Calculated properties

crystal & symmetry & system & theory & calculated least direct gap [eV] & experimental value \\
\hline
LiBaB9O15 & R-3c & - & r2SCAN0 & 8.45 & - \\
mixed-valence perovskite CsAuCl$_3$ & - & - & DFT-HSE06 & 1.90 & - \\
corundum-type Mg$_4$Ta$_2$O$_9$ & - & on the r2SCAN structure & DFT-HSE06 & 5.98 & - \\
monoclinic GeP & - & on the r2SCAN+rVV10 structure & HSE06 with spin-orbit coupling & 1.34 & band gap = 0.9 eV \\
SbSeI & Pnma & - & DFT-r2SCAN & 1.71 & - \\
red lead (Pb$_3$O$_4$) & - & on the r2SCAN structure & B3LYP & 2.56 & - \\
half-Heusler HfPdSn & - & - & MS2 & 1.28 & - \\
EuBiW$_2$O$_9$ & #62 & on the r2SCAN structure & DFT-HSE06 & 2.78 & - \\